- Nb<sub>6</sub>Pd<sub>3</sub>Au (Amm2): r2SCAN B<sub>0</sub> 189 GPa
- WPt<sub>4</sub> (I4/m): SevenNet-l3i5 (machine-learned potential) B<sub>0</sub> 287 GPa
- TiNi<sub>2</sub>Zn (P4/mmm): r2SCAN B<sub>0</sub> 168 GPa
- TaRhAl<sub>5</sub> (P4/mmm): SOGGA B<sub>0</sub> 139 GPa
- Co (Fm-3m): r2SCAN B<sub>0</sub> 215 GPa; vs observed: bulk modulus = 182 GPa (300 K)
- In<sub>6</sub>AsN<sub>5</sub> (P31m): r2SCAN B<sub>0</sub> 119 GPa
- SrAu<sub>2</sub>BiF<sub>8</sub> (P-1): SevenNet-l3i5 (machine-learned potential) B<sub>0</sub> 33 GPa
- MgCdSe<sub>2</sub> (P-4m2), lattice parameters set to MgCdS<sub>2</sub> values: HSE06 B<sub>0</sub> 87 GPa
- AlGeS<sub>3</sub> (P-31m): rev-vdW-DF2 B<sub>0</sub> 39 GPa
- RhCo2Ni2Al5 (P4/mmm): HSE06 B<sub>0</sub> 192 GPa
- MnRu<sub>8</sub>Pt<sub>2</sub>Pd (Amm2): MACE-MPA-0 (machine-learned potential) (remark: not the ground state) B<sub>0</sub> 274 GPa
- Al5PtCo2 (I4/mmm): PET-OMat-S (machine-learned potential) B<sub>0</sub> 145 GPa
- CaInCl6 (Fm-3m): PET-MAD-S 1.6 (machine-learned potential) B<sub>0</sub> 27 GPa
- Sn<sub>3</sub>CdS<sub>4</sub> (Pm-3m): LDA B<sub>0</sub> 68 GPa
- CdAs2S4 (R-3m): PET-MAD-S 1.6+D3(BJ) (machine-learned potential) B<sub>0</sub> 44 GPa
- Ti<sub>6</sub>Ga<sub>2</sub>O (Fm-3m): SevenNet-0 (machine-learned potential) B<sub>0</sub> 140 GPa